Simulation summary

* tetragonal Ba1 Ca2 La1 Si2 in P4/nmm: PBE max. atomic moment 0.18 μ_B, magnetic polarization J 0.05 T, magnitude of the spin polarization at the Fermi level 45 %, energy advantage of parallel spin alignment over the best alternative arrangement 5 meV per magnetic atom
* CeCoC2 in Amm2: r²SCAN max. atomic moment 0.58 μ_B, magnetic polarization J 0.00 T, magnitude of the spin polarization at the Fermi level 0.0 %, energy advantage of parallel spin alignment over the best alternative arrangement -10 meV per magnetic atom
* tetragonal Nb4 Si1 Sn2 V1 in I4/mcm: PBEsol (remark: the magnetic order is undecided) max. atomic moment 0.22 μ_B, magnetic polarization J 0.00 T, magnitude of the spin polarization at the Fermi level 0.0 %, energy advantage of parallel spin alignment over the best alternative arrangement 0.0 meV per magnetic atom
* tetragonal Cr4 Ga8 Li1 in I4/mmm: r²SCAN max. atomic moment 2.95 μ_B, magnetic polarization J 0.00 T, magnitude of the spin polarization at the Fermi level 0.0 %, energy advantage of parallel spin alignment over the best alternative arrangement -254 meV per magnetic atom
* tetragonal As4 Cs1 La1 Rh4 in P4/mmm: r²SCAN+rVV10 max. atomic moment 0.09 μ_B, magnetic polarization J 0.02 T, magnitude of the spin polarization at the Fermi level 31 %, energy advantage of parallel spin alignment over the best alternative arrangement 5 meV per magnetic atom
* hexagonal B4 Co11 Tm3 in P6/mmm: r²SCAN (remark: 4f moments left out; the magnetic order is undecided) max. atomic moment 1.95 μ_B, magnetic polarization J 0.59 T, magnitude of the spin polarization at the Fermi level 54 %, energy advantage of parallel spin alignment over the best alternative arrangement 2 meV per magnetic atom; vs experiment: B4 Co11 Tm3 (phase not stated): saturation moment per atom 0.479 μB (4.2 K, at 4 T)
* ZnGa7Te8 in R3m: r²SCAN max. atomic moment 0.16 μ_B, magnetic polarization J 0.00 T, magnitude of the spin polarization at the Fermi level 0.0 %, energy advantage of parallel spin alignment over the best alternative arrangement -19 meV per magnetic atom
* hexagonal B2 Co3 Dy1 in P6/mmm: r²SCAN (remark: 4f moments left out) max. atomic moment 0.61 μ_B, magnetic polarization J 0.05 T, magnitude of the spin polarization at the Fermi level 6 %, energy advantage of parallel spin alignment over the best alternative arrangement -9 meV per magnetic atom; vs experiment: saturation moment per atom 1.267 μB (5 K, SQUID magnetometry)
* orthorhombic Ba2 Ni1 Si1 in Cmcm: r²SCAN max. atomic moment 0.24 μ_B, magnetic polarization J 0.00 T, magnitude of the spin polarization at the Fermi level 0.0 %, energy advantage of parallel spin alignment over the best alternative arrangement -1 meV per magnetic atom
* Ga2ZrTiSe2 in P4mm: r²SCAN+rVV10 (remark: the magnetic order is undecided) max. atomic moment 0.21 μ_B, magnetic polarization J 0.00 T, magnitude of the spin polarization at the Fermi level 0.0 %, energy advantage of parallel spin alignment over the best alternative arrangement -0.7 meV per magnetic atom
* tetragonal Co1 O2 Rb1 in I-42d: r²SCAN max. atomic moment 2.54 μ_B, magnetic polarization J 0.00 T, energy advantage of parallel spin alignment over the best alternative arrangement -287 meV per magnetic atom
* LaLuAs in I4/mmm: r²SCAN+rVV10 (remark: the magnetic order is undecided) max. atomic moment 0.20 μ_B, magnetic polarization J 0.00 T, magnitude of the spin polarization at the Fermi level 0.0 %, energy advantage of parallel spin alignment over the best alternative arrangement -2.6 meV per magnetic atom
* ThCr2Si2-type LaCo2Si2: r²SCAN max. atomic moment 0.76 μ_B, magnetic polarization J 0.00 T, magnitude of the spin polarization at the Fermi level 0.0 %, energy advantage of parallel spin alignment over the best alternative arrangement -25 meV per magnetic atom
* monoclinic Br1 Cl1 Gd1 I1 in C2/m: r²SCAN+rVV10 (remark: the magnetic order is undecided) max. atomic moment 6.99 μ_B, magnetic polarization J 0.69 T, energy advantage of parallel spin alignment over the best alternative arrangement 0.0 meV per magnetic atom
* half-Heusler TiIrSn: r²SCAN max. atomic moment 0.60 μ_B, magnetic polarization J 0.19 T, magnitude of the spin polarization at the Fermi level 71 %, energy advantage of parallel spin alignment over the best alternative arrangement 30 meV per magnetic atom
* orthorhombic Co2 Lu1 Tl1 in Pmma: r²SCAN max. atomic moment 1.89 μ_B, magnetic polarization J 0.00 T, magnitude of the spin polarization at the Fermi level 0.0 %, energy advantage of parallel spin alignment over the best alternative arrangement -4 meV per magnetic atom